| crystal | symmetry | case | functional | remark | result | observed |
|---|---|---|---|---|---|---|
| germanium monoselenide | - | atomically thin sheet, ε = +4.8% along the shortest lattice translation, zero transverse strain | DFT-LDA | - | lowest optical phonon at the zone centre (negative if imaginary) 28.34 cm⁻¹ | - |
| Hg2SSe | P3m1 | +2.4% biaxial strain in the (0001) plane, other dimensions held | MACE-MPA-0 (machine-learned potential) | - | lowest optical phonon at the zone centre (negative if imaginary) 25.55 cm⁻¹ | - |
| Cd3SSeTe | P3m1 | - | Stillinger-Weber (force field) | - | lowest optical phonon at the zone centre (negative if imaginary) 54.33 cm⁻¹ | - |
| wurtzite beryllium telluride | - | +0.75% [11-20] uniaxial strain | GGA-PBEsol | - | lowest optical phonon at the zone centre (negative if imaginary) 65.32 cm⁻¹; mean electronic relative permittivity 7.483 | unstrained BeTe (zinc blende, F-43m): electronic permittivity = 7 (298 K, infrared reflection) |
| β-Si3N4 | P63/m | started as P63 | GGA-PBEsol | - | lowest optical phonon at the zone centre (negative if imaginary) 174.3 cm⁻¹; mean electronic relative permittivity 4.307 | electronic permittivity = 4 |
| CuPt-ordered Ga2AsSb | R3m | - | PBE+D3 | - | lowest optical phonon at the zone centre (negative if imaginary) 38.70 cm⁻¹ | - |
| hcp gold | P63/mmc | - | r²SCAN | - | lowest optical phonon at the zone centre (negative if imaginary) 34.35 cm⁻¹ | - |
| diplatinum silicide | I4/mmm | ε_biax = +3.6% in the (110) plane | MACE-MPA-0 (machine-learned potential) | doubtful | lowest optical phonon at the zone centre (negative if imaginary) 120.5 cm⁻¹ | - |
| Hg2SeTe | P3m1 | - | Stillinger-Weber (force field) | - | lowest optical phonon at the zone centre (negative if imaginary) 41.26 cm⁻¹ | - |
| ordered Ge0.5Si0.5O2 | Cmmm | +1% [001] uniaxial strain | rigid-ion Morse (force field) | - | lowest optical phonon at the zone centre (negative if imaginary) 157.3 cm⁻¹ | - |
| PbCdI4 | P3m1 | ε_biax = +2.4% in the (0001) plane | PBE+D3(BJ) | - | lowest optical phonon at the zone centre (negative if imaginary) 16.33 cm⁻¹ | - |
| PbCdSTe | R3m | - | PET-OMat-S (machine-learned potential) | - | lowest optical phonon at the zone centre (negative if imaginary) 53.68 cm⁻¹ | - |
| bismuth oxyselenide | I4/mmm | +3% [001] uniaxial strain | GGA-PBEsol | - | lowest optical phonon at the zone centre (negative if imaginary) 42.39 cm⁻¹ | - |
| silicon carbide | P-6m2 | ε_biax = +3.6% in the (0001) plane | r²SCAN+rVV10 | - | lowest optical phonon at the zone centre (negative if imaginary) 62.57 cm⁻¹ | - |
| BAl2N3 | P3m1 | - | r²SCAN | - | lowest optical phonon at the zone centre (negative if imaginary) 188.1 cm⁻¹; mean electronic relative permittivity 4.491 | - |
| Sc3Ga2AlN6 | Cm | - | PET-OMat-S (machine-learned potential) | - | lowest optical phonon at the zone centre (negative if imaginary) 114.1 cm⁻¹ | - |
| LaYV2O6 | Pmn21 | - | SevenNet-0 (machine-learned potential) | - | lowest optical phonon at the zone centre (negative if imaginary) 77.70 cm⁻¹ | - |
| GaBNP | P-6m2 | - | DFT-LDA | - | lowest optical phonon at the zone centre (negative if imaginary) 38.65 cm⁻¹ | - |
| wurtzite gallium antimonide | - | ε_biax = +1% in the (10-10) plane | PET-OMat-S (machine-learned potential) | - | lowest optical phonon at the zone centre (negative if imaginary) 40.09 cm⁻¹ | - |
| BeCdZn6S8 | P-42m | - | GGA-PBE | - | lowest optical phonon at the zone centre (negative if imaginary) 56.45 cm⁻¹; mean electronic relative permittivity 5.886; long-wavelength refractive index (mean over directions) 2.426; birefringence (extraordinary less ordinary index) -0.004 | - |
| rock-salt ZnO | Fm-3m | +0.5% biaxial strain in the (001) plane | PET-MAD-S 1.6+D3(BJ) (machine-learned potential) | - | lowest optical phonon at the zone centre (negative if imaginary) 252.1 cm⁻¹ | - |
| CaCu2O2 | I41/amd | at the lattice parameters of SrCu2O2 | GGA-PBE | - | lowest optical phonon at the zone centre (negative if imaginary) -120.0 cm⁻¹; mean electronic relative permittivity 6.032; long-wavelength refractive index (mean over directions) 2.456 | - |
| InCuSc2O4 | P-6m2 | - | r²SCAN | - | lowest optical phonon at the zone centre (negative if imaginary) 47.82 cm⁻¹ | - |
| half-Heusler TiCoAs | - | at 10 gigapascals | GGA-PBEsol | - | lowest optical phonon at the zone centre (negative if imaginary) 281.6 cm⁻¹; mean electronic relative permittivity 18.38 | - |
| SnPtSe4 | - | atomically thin sheet | optB88-vdW | - | lowest optical phonon at the zone centre (negative if imaginary) 77.95 cm⁻¹ | - |
| Mg4MnO5 | R-3m | - | MACE-MPA-0 (machine-learned potential) | - | lowest optical phonon at the zone centre (negative if imaginary) 106.9 cm⁻¹ | - |
| BaCa4Si3 | P4/mmm | - | GGA-PBE | - | lowest optical phonon at the zone centre (negative if imaginary) 63.93 cm⁻¹ | - |
| B13Ge2 | R-3m | - | r²SCAN | - | lowest optical phonon at the zone centre (negative if imaginary) -237.8 cm⁻¹ | - |
| BaSrZr2Se6 | P-6m2 | - | GGA-PBE | - | lowest optical phonon at the zone centre (negative if imaginary) -66.55 cm⁻¹ | - |
| ordered PbSe0.5Te0.5 | R3m | at the lattice parameters of Hg2SeTe | GGA-PBE | - | lowest optical phonon at the zone centre (negative if imaginary) 35.97 cm⁻¹ | - |
| ordered Si0.5Ge0.5 | P3m1 | +1% [0001] uniaxial strain | GGA-PBEsol | - | lowest optical phonon at the zone centre (negative if imaginary) 63.31 cm⁻¹ | - |
| Cr6PGe5 | R32 | - | SevenNet-l3i5 (machine-learned potential) | doubtful: it relaxed to a cell whose proportions differ from the given one's by over 8% | lowest optical phonon at the zone centre (negative if imaginary) 63.51 cm⁻¹ | - |